Calculated properties

Q: What does r2SCAN+rVV10 give for Mn₅Co₃ [Im3̄m, cubic]?
A: The formation energy is -0.2 eV per atom.

Q: What does r2SCANh give for PbHg₈Zn₇O₁₆ [C2/m, monoclinic] (spin-unpolarized)?
A: The formation energy is -0.9 eV per atom.

Q: What does hybrid DFT (HSE06) give for Ga₃AlO₆ [R3̄, rhombohedral]?
A: The formation energy is -2.2 eV per atom.

Q: What does DFT (r2SCAN) give for triiron aluminide (Fe₃Al) [R3̄m, rhombohedral]?
A: The formation energy is -0.2 eV per atom.
Experiment gives Fe3Al (Fm-3m) a formation enthalpy of -78 kJ/mol (assessed experimental data).

Task: estimate the r2SCAN+rVV10 result for Ag₂HgSnTe₂S₂ [C2, monoclinic].
Answer: formation energy -0.2 eV per atom

Task: estimate the r2SCAN+rVV10 result for PbSe2 [P-3m1].
Answer: formation energy -0.2 eV per atom

Q: What does DFT (r2SCAN) give for Mo₃N₂ [R3̄m, rhombohedral]?
A: The formation energy is -0.4 eV per atom.

Task: estimate the DFT-PBEsol result for AcHgBi₂ [P4/nmm, tetragonal].
Answer: formation energy -0.6 eV per atom